DFT results

HgCd3S2Se2 (P3m1), -1% biaxial strain in the (0001) plane by Stillinger-Weber (force field) => atomic volume 25.9 A^3/atom
Sr₃MgSi₈ (R32, #155) by DFT (PBE) => atomic volume 22.6 A^3/atom
BaSnP2O8 (C2/m) by MACE-MPA-0 (machine-learned potential) => atomic volume 14.9 A^3/atom; vs experimental value: volume = 14.13 Å³/atom (293 K, diffraction)
Pb₂TiZrO₆ (Pmm2, #25) by DFT-LDA => atomic volume 13.1 A^3/atom
CaLi₂ (Imma, #74) by PET-OMat-S (machine-learned potential) => atomic volume 27.8 A^3/atom; vs experimental value: CaLi2 (Fd-3m): volume = 28.94 Å³/atom (diffraction)
ordered Ge₀.₂₅Si₀.₇₅ (P4̄m2, #115) by DFT (PBE) => atomic volume 21.2 A^3/atom
ScGeSbTe₄ (F222, #22) by revPBE => atomic volume 32.4 A^3/atom
InAl₂As₃ (P3m1, #156) by GFN1-xTB (tight binding) => atomic volume 23.1 A^3/atom
RuIrNiSi₆ (Imm2, #44) by RPBE => atomic volume 15.0 A^3/atom
GeSi₂C₃ (I4̄m2, #119) by DFT (PBEsol) => atomic volume 10.8 A^3/atom
Ge₄SnS₃Te₂ (I4mm, #107) by PET-OMat-S (machine-learned potential) => atomic volume 25.7 A^3/atom
CsMn₄O₈ (I4/m, #87) by PBE+U => atomic volume 12.0 A^3/atom
B1 carborundum by DFT (PBE) => atomic volume 8.4 A^3/atom; vs experimental value: SiC (R3m): volume = 10.33 Å³/atom (diffraction)
Sn₅MgO₆ (P4mm, #99) by r2SCAN+D3(BJ) => atomic volume 17.3 A^3/atom
GeTiO₄ (Pmn2₁, #31) by DFT-LDA => atomic volume 9.7 A^3/atom
LiCuS (F4̄3m, #216), at 12 GPa by r2SCAN+D3(BJ) => atomic volume 12.2 A^3/atom
HfZrMo4N6 (P312), -0.5% biaxial strain in the (0001) plane by DFT (r2SCAN) => atomic volume 10.5 A^3/atom
In8As5Sb3 (Pm) by DFT (PBE) => atomic volume 32.2 A^3/atom
PbSbAsO₆ (P312, #149), +2.4% biaxial strain in the (0001) plane by DFT (PBEsol) => atomic volume 14.1 A^3/atom
Sn₃STe₂ (P3̄m1, #164), +2% uniaxial strain along [0001] by DFT (PBEsol) => atomic volume 28.6 A^3/atom
Ba₃In₂O₅Cl₂ (I4/mmm, #139) by PW91 => atomic volume 19.7 A^3/atom; vs experimental value: volume = 18.64 Å³/atom (diffraction)
Li2Zn2PAs (R3m), +3.6% biaxial strain in the (0001) plane by AM05 => atomic volume 17.3 A^3/atom
Cd3ZnS3Se (R3m) by DFT (r2SCAN) => atomic volume 24.7 A^3/atom
WMo₂ (P3̄m1, #164) by EAM (force field) => atomic volume 15.8 A^3/atom